* Pt₃Cu₄Sn (C2/m), fixed Pt₃Pd₄Sn cell: HSE density of states within about 0.2 eV of the Fermi level 0.244 states/eV per atom
* HNiTe2 (Pmn21): LAK (remark: doubtful) extinction coefficient at 589 nm 2.299
* MgMnTeO6 (P312), at 2 GPa: r²SCAN (remark: not the ground state) net moment 0.33 μB/atom
* Ba₂SrZr₂TiO₉ (P3̄m1), fixed Ba₂SrZr₂PbO₉ cell: mTASK (remark: doubtful) hole mass (harmonic mean over directions) 1.365 m_e
* Rb₂AgP (Cmcm): MS-PBEl mean electron mass 0.42 m_e
* Ba₂ZnS₃ (Pnma), under biaxial strain of -0.8% in the (001) plane: HISS calculated band gap 3.31 eV; vs experiment: unstrained Ba2ZnS3 (Pnma): band gap = 3.18 eV (powder, optical absorption spectrum)
* Li₂CrBr₄ (C2/m): vdW-DF-C09 largest spin moment on one atom 3.698 μB
* Rb₂Ge₃Te₅ (C2/m): HISS calculated band gap 0.39 eV
* WAs (P4/nmm), fixed WSi cell: HSE density of states within about 0.2 eV of the Fermi level 0.310 states/eV per atom, mean Fermi velocity 8.862 10⁵ m/s
* MgCo₂O₃ (Cmmm): HSE (remark: doubtful: it includes the strain energy of another functional's geometry) energy of formation -1.41 eV/atom
* Co3CuAl4 (P3m1): r2SCAN+rVV10 net moment 0.58 μB/atom
* Zr₃Ni₄Ge₄ (Immm): r²SCAN lattice constant a 3.916 Å, lattice constant b 6.500 Å, lattice constant c 12.94 Å, density 8.056 g/cm³, mean distance to the nearest neighbour 2.501 Å
* Pb₄ZnS₅ (R3̄m): GGA-PBEsol calculated band gap 0.00 eV
* Eu₃SnZnTe₅ (R3m), at 1 GPa: PET-OMat-S (machine-learned potential) volume 31.9 Å³/atom
* D03 Fe₃Al, +1.5% [110] uniaxial strain: HSE calculated band gap 0.00 eV; vs experiment: unstrained Fe3Al (Fm-3m): band gap = 0 eV (metallic, no gap)
* HfFe₂Pd₉ (P4/mmm), +2% biaxial strain in (110), no Poisson relaxation: GGA-PBEsol net moment 0.72 μB/atom